Simulation summary

At the r2SCAN+U level, ordered Rb₀.₅K₀.₅MnF₃ [Fm3̄m, no. 225] shows a heat of formation of -3.04 eV/atom.
According to r2SCAN, TcMnO₄ [P2₁/c, no. 14] has a heat of formation of -1.83 eV/atom.
At the PBE level, MnP-type RhSb shows a heat of formation of -0.47 eV/atom.
At the r2SCAN+U level, CrF2 [Pbam] shows a heat of formation of -2.66 eV/atom. Measurements on CrF2 (P21/c) find a formation enthalpy of -2.689 eV/atom (298.15 K).
At the r2SCAN+rVV10 level, SbIBr₂Cl₈ [P1̄, no. 2] shows a heat of formation of -0.52 eV/atom.
According to r2SCAN, Ga₂Ru₃Ge₃ [P4̄n2, no. 118] has a heat of formation of -0.37 eV/atom.
According to r2SCAN, niobium dioxyfluoride [P3m1, no. 156] has a heat of formation of -3.05 eV/atom.
According to r2SCAN+U, Ti₂MnNiLi₂O₈ [C2/m, no. 12] has a heat of formation of -2.51 eV/atom.
According to r2SCAN, Ni₄MnP [P3m1, no. 156] has a heat of formation of -0.27 eV/atom.
According to PBE, MnBaCs₄Se₄ [I4̄, no. 82] has a heat of formation of -1.11 eV/atom.
According to HSE06, Nb₃Ra₂KO₁₀ [Cmcm, no. 63] has a heat of formation of -2.81 eV/atom.
According to r2SCAN+rVV10, KLaS2 [P-3m1] has a heat of formation of -2.14 eV/atom.
At the r2SCAN+rVV10 level, Be2As2O7 [Cm] shows a heat of formation of -1.80 eV/atom.
At the r2SCAN level, TiVB4 [Immm] shows a heat of formation of -0.94 eV/atom.
At the r2SCAN level, NiPt₂Si [Fmmm, no. 69] shows a heat of formation of -0.51 eV/atom.
According to r2SCAN+U, MnNa₂Cl₆ [P2₁/c, no. 14] has a heat of formation of -1.49 eV/atom.
According to r2SCAN+D4, (CNCl)(CCl4) [P3m1] has a heat of formation of -0.03 eV/atom.
According to r2SCAN, ZnFeLiP₂ [Pccm, no. 49] has a heat of formation of -0.36 eV/atom.
According to r2SCAN, MgBa₂Sb₂ [Pmmn, no. 59] has a heat of formation of -1.13 eV/atom.
According to r2SCAN+U+rVV10, vanadium(III) chloride [P1̄, no. 2] has a heat of formation of -1.50 eV/atom. When VCl3 (R-3) is measured, the formation enthalpy is -580.8 kJ/mol (298 K, standard value quoted from the CRC Handbook).
At the r2SCAN+rVV10 level, PdScAs [F4̄3m, no. 216] shows a heat of formation of -1.14 eV/atom.
At the r2SCAN level, SrCo3O6 [P-31m] shows a heat of formation of -1.72 eV/atom.
At the r2SCAN level, sodium scandium tetrafluoride [I4₁/amd, no. 141] shows a heat of formation of -3.81 eV/atom.
According to r2SCAN+U+rVV10, barium monoferrite [Ama2, no. 40] has a heat of formation of -2.14 eV/atom.
According to HSE06, Sc₅Lu₇O₁₈ [Pm, no. 6] has a heat of formation of -3.65 eV/atom.
At the r2SCAN level, Au₃AgRb₄ [Im3̄m, no. 229] shows a heat of formation of -0.19 eV/atom.
At the r2SCAN0 level, rubidium calcium fluoride [Pm3̄m, no. 221] shows a heat of formation of -3.78 eV/atom.
According to r2SCAN, Ga₂BeNi [P4mm, no. 99] has a heat of formation of -0.03 eV/atom.
At the r2SCAN+D4 level, GaGe₂Br₇ [P1̄, no. 2] shows a heat of formation of -0.71 eV/atom.
At the r2SCAN level, Pt₃Sc₂Ge₂ [Pbam, no. 55] shows a heat of formation of -1.09 eV/atom.
According to r2SCANh, WCd₂MgO₆ [C2/m, no. 12] has a heat of formation of -2.06 eV/atom.
According to r2SCAN, TiSiO4 [P3121] has a heat of formation of -3.09 eV/atom.